Simulation summary

When Sc3Al2InN6 (P-1) (P-1 order with 43% unlike pairs) is calculated with PET-OMAD-S (machine-learned potential), the mean atomic volume is 10.5 A^3/atom.
When LaZn₅ (P6/mmm) (-2.4% (0001) biaxial strain, out-of-plane dimension fixed) is calculated with PBEsol, the mean nearest-neighbor separation is 2.656 angstrom, the min. Zn–1NN distance is 2.584 angstrom and the maximum first-shell Zn–neighbour separation r_max is 2.612 angstrom.
When a 2D sheet of PbSb₂Te₄ is calculated with PBEsol, the IP is 5.09 eV.
We ran r2SCAN on Li₃Fe₄SnO₈ (P1̄) and found that its maximum atom-resolved spin moment is 3.900 Bohr magnetons.
When NbFe₆Si₆ (P6/mmm) (keeping the NbFe₆Ge₆ lattice) is calculated with vdW-DF-cx, the average DOS within approximately ±0.4 eV of the Fermi level is 0.903 states/eV per atom, the spin polarisation near the Fermi level is -41.02 % and the maximum atom-resolved spin moment is 1.314 Bohr magnetons.
We ran PBEsol on SiSn (P3m1) and found that its B0 is 62 GPa.
We ran PBE on wurtzite InSb and found that its mean atomic volume is 36.5 A^3/atom. When InSb (F-43m) is measured, the volume is 33.98 Å³/atom (diffraction).
When Zr₅CrN₆ (Pmmm) is calculated with r2SCAN, the average DOS within approximately ±0.4 eV of the Fermi level is 0.300 states/eV per atom, the spin polarisation near the Fermi level is 8.56 % and the maximum atom-resolved spin moment is 2.954 Bohr magnetons.
When Y2SbTe2S (P-3m1) is calculated with SevenNet-0 (machine-learned potential) (remark: doubtful: it relaxed to a cell whose proportions differ from the given one's by over 8%), the mean atomic volume is 27.5 A^3/atom.
We ran PBE on a 2D sheet of MgBeCl₄ and found that its IP is 7.96 eV.
We ran PBE on RbNaHI (P4mm) (+1% uniaxial deformation along [001]) and found that its mean strain normal to the load axis is -0.151 %.
When Pb₅CdTe₆ (C2/m) (+2% uniaxial deformation along [100]) is calculated with PET-MAD-S 1.6 (machine-learned potential), the energy difference ΔE with respect to the unstrained lattice is 1.587 meV atom⁻¹ and the uniaxial stress (+ tensile, − compressive) is 0.758 GPa.
When MnFeCo₂ (P4mm) (+1% uniaxial deformation along [100], cell otherwise fixed) is calculated with WC (remark: doubtful), the average DOS within approximately ±0.2 eV of the Fermi level is 1.358 states/eV per atom, the Fermi velocity averaged over the Fermi surface is 2.621 10⁵ m/s, the spin polarisation near the Fermi level is -18.50 %, the maximum atom-resolved spin moment is 1.910 Bohr magnetons, the energy difference ΔE with respect to the unstrained lattice is 1.090 meV atom⁻¹ and the uniaxial stress (+ tensile, − compressive) is 3.974 GPa.
We ran MACE-MPA-0 (machine-learned potential) on LiAgO (R3m) and found that its B0 is 63 GPa.
We ran PBEsol on NiZnSn₂ (P3̄m1) (-0.5% (112̄0) biaxial strain) and found that its average DOS within approximately ±0.2 eV of the Fermi level is 0.381 states/eV per atom, its Fermi velocity averaged over the Fermi surface is 8.985 10⁵ m/s, its energy difference ΔE with respect to the unstrained lattice is 0.423 meV atom⁻¹ and its avg. in-plane stress (+ = tension) is -0.699 GPa.
We ran PBEsol on SnSi₇ (Cm) and found that its mean atomic volume is 21.6 A^3/atom.
When Ti₃C₂Si (P6₃/mmc) (+1% uniaxial deformation along [11̄00], cell otherwise fixed) is calculated with r2SCAN, the mean nearest-neighbor separation is 2.212 angstrom, the min. C–1NN distance is 2.094 angstrom and the maximum first-shell C–neighbour separation r_max is 2.203 angstrom.
We ran PET-OMat-S (machine-learned potential) on a 2D sheet of ZnI₂ (remark: without LO-TO splitting) and found that its highest optical phonon frequency at Γ is 203 1/cm.
When WMo₂ (P3̄m1) is calculated with r2SCAN, the mean atomic volume is 15.7 A^3/atom.
We ran HSE06 on a 2D sheet of Hf₆S₁₀TeSe (biaxially strained in plane by +1%) and found that its calculated band-gap energy is 1.52 eV.
We ran LDA on MgCd₂Zn₃O₆ (Cm) (+3.6% (100) biaxial strain) and found that its calculated band-gap energy is 0.37 eV.
We ran PBEsol on Pb₂SiC (Cm) and found that its mean atomic volume is 23.0 A^3/atom.
We ran LDA+U on a 2D sheet of VOBr and found that its IP is 6.46 eV.
When GeS (P6₃/mmc) is calculated with r2SCAN, the formation energy from the elements is -0.05 eV per atom. When GeS (Pnma) is measured, the formation enthalpy is -69 kJ/mol (298 K).